Simulation summary

* rhombohedral Mg2Hf2Pt3 (No. 166), point defect Zr_Hf, 1 out of 8: r²SCAN length of lattice vector a 4.604 Å, c-axis length 21.68 Å, ⟨d_NN⟩ (dopant site, 13-fold coordination) 3.048 Å, ΔV/V (per-atom volumes) 0.171 %
* monoclinic Sn3Ge4Si5 (No. 8), point defect V_Si (q = 0) (next to 1 Ge and 3 Sn), supercell size: 24 atoms: r²SCAN average nearest-neighbor outward relaxation at the defect site -0.352 Å, maximum displacement of a host atom from its unrelaxed position 0.445 Å
* orthorhombic Hf8Zn11GaAl12 (No. 69): AM05 (remark: doubtful: the average over energy may be far from the value at the Fermi level itself, and can even change the other way) density of states within about 0.4 eV of the Fermi energy 0.281 states/eV per atom
* monoclinic ordered WS1.5Se0.5 (No. 7): HSE06+D3 length of lattice vector a 6.652 Å, unit-cell edge length b 6.347 Å, c-axis length 5.499 Å, theoretical density 8.076 g/cm^3, average nearest-neighbour interatomic distance 2.409 Å, angle β between the conventional lattice vectors a and c 105.9 °
* tetragonal ScSbTe (No. 139): HSE06 theoretical E_g 0.0 eV
* hexagonal CoPd (No. 187): TASK magnetic moment per atom 1.1 Bohr magnetons per atom; vs expt.: CoPd (alloy, Fm-3m): saturation moment per atom = 1.165 μB (magnetic induction)
* rhombohedral InFeB2O6 (No. 148), point defect Pb_In, 1 out of 4: r²SCAN (remark: not the ground state) length of lattice vector a 4.765 Å, c-axis length 15.18 Å, ⟨d_NN⟩ (dopant site, 6-fold coordination) 2.314 Å, ΔV/V (per-atom volumes) 2.266 %
* trigonal ZrSn3S5Se3 (No. 156): HSE06+D3(BJ) theoretical largest eigenvalue gap in the neighborhood of the Fermi level 1.367 eV, theoretical HOMO-LUMO gap 1.367 eV
* cubic MnRhTe (No. 216), (110) facet, 10.7 Å slab: PBEsol+DMFT maximum PM-phase persistent d-shell moment 3.968 Bohr magnetons, largest instantaneous d-shell magnetic moment 4.052 Bohr magnetons
* SrPd4In (F-43m), Cu substituting for Pd, 1 in 16: r2SCAN+rVV10 density of states within about 0.4 eV of the Fermi energy 0.386 states/eV per atom
* monoclinic Ca3Au4Ge2 (No. 12): SOGGA (remark: doubtful: it includes the strain energy of another functional's geometry) E_f -0.7 eV atom⁻¹
* Al2SnSe (I-42d): HSE06 bulk modulus B_0 52 GPa
* orthorhombic ZrInSn (No. 63), point defect V_In (q = 0), 36-atom supercell, referenced to the pure elements: PBEsol ΔE_f 1.4 eV
* orthorhombic HfP2S6 (No. 43), point defect Si_P, 1 out of 8: r2SCAN+D3(BJ)-ATM substitution energy 0.3 eV
* SrRh2As2 (P21/c), (110) surface, 7.8 Å film: HSE06 electron work function 4.2 eV
* orthorhombic Sc2Cu2Sn (No. 65): r2SCAN+SOC average volume per atom 18 A^3/atom
* tetragonal PtB (platinum monoboride) (No. 139), (100) facet, 5.7 Å slab: r²SCAN average nearest-neighbour interatomic distance 1.898 Å, slab thickness between the outermost nuclei 3.712 Å, shortest nearest-neighbor distance 1.675 Å
* CuInTe2 (I-42d), Pb substituting for Cu, 1 in 8: r²SCAN (remark: doubtful: the k-mesh, or the interpolation on it, may be too coarse) length of lattice vector a 6.367 Å, c-axis length 12.59 Å
* monoclinic Ti3Si5C8 (No. 6), point defect Ge_C (site 3 of 8), 1 out of 16: vdW-DF (remark: doubtful: it includes the strain energy of another functional's geometry) substitution energy 3.7 eV
* tetragonal Sc5ZrAu4 (No. 123), point defect Ag_Au (site 2 of 2), 1 out of 16: r²SCAN substitution energy 1.1 eV
* tetragonal URh2Ge2 (No. 129), (100) facet, 8.3 Å slab: rVV10 (remark: not the ground state) magnetic moment per atom 0.4 Bohr magnetons per atom
* rhombohedral Ti2Hf2MoC5 (No. 166), point defect Sc_Hf, 1 out of 8: HSE06 density of states within about 0.4 eV of the Fermi energy 0.158 states/eV per atom
* monoclinic AsP5 (No. 8): r2SCAN+D3(BJ) average volume per atom 20 A^3/atom
* CaPbTi2O6 (Amm2): HSE06 theoretical largest eigenvalue gap in the neighborhood of the Fermi level 3.559 eV, theoretical HOMO-LUMO gap 3.559 eV
* tetragonal YZnNiGe2 (No. 119), point defect Hf_Y, 1 out of 5: r²SCAN length of lattice vector a 3.977 Å, c-axis length 10.39 Å, ⟨d_NN⟩ (dopant site, 16-fold coordination) 3.154 Å, ΔV/V (per-atom volumes) -1.892 %
* tetragonal La2PtCu3Al4 (No. 115), point defect Cd_Al (site 2 of 3), 1 out of 16: r²SCAN length of lattice vector a 4.309 Å, c-axis length 10.27 Å, ⟨d_NN⟩ (dopant site, 4-fold coordination) 2.637 Å, ΔV/V (per-atom volumes) 0.788 %
* Cd3ZnS2Te2 (P3m1): AM05 theoretical HOMO-LUMO gap 0.110 eV
* orthorhombic BaHg2 (No. 74), point defect Au_Hg, 1 out of 16: PBEsol density of states within about 0.4 eV of the Fermi energy 0.689 states/eV per atom
* Lu2Zr2O7 (C2/m), (110) surface, 16.3 Å film: PBEsol surface energy 1.2 J/m2
* rhombohedral Sc3C2 (No. 167), point defect Ti_Sc, 1 out of 18: HSE06 (remark: doubtful: the cells may differ in a second way, such as a distortion that only some of them made, so their differences needn't come from the stated change) density of states within about 0.4 eV of the Fermi energy 0.447 states/eV per atom
* SnGe2Se2Te (P3m1): PET-MAD-S 1.6 (machine-learned potential) shear modulus (VRH average) 19.17 GPa, isotropic Young's modulus in the Voigt–Reuss–Hill (VRH) scheme 46.87 GPa, elastic stiffness constant C11 74.18 GPa, elastic stiffness constant C12 19.05 GPa, elastic stiffness constant C13 21.86 GPa, elastic stiffness constant C33 23.32 GPa
* MnFeB2 (Amm2), (010) surface, 8.7 Å film: PBEsol surface energy 3.7 J/m2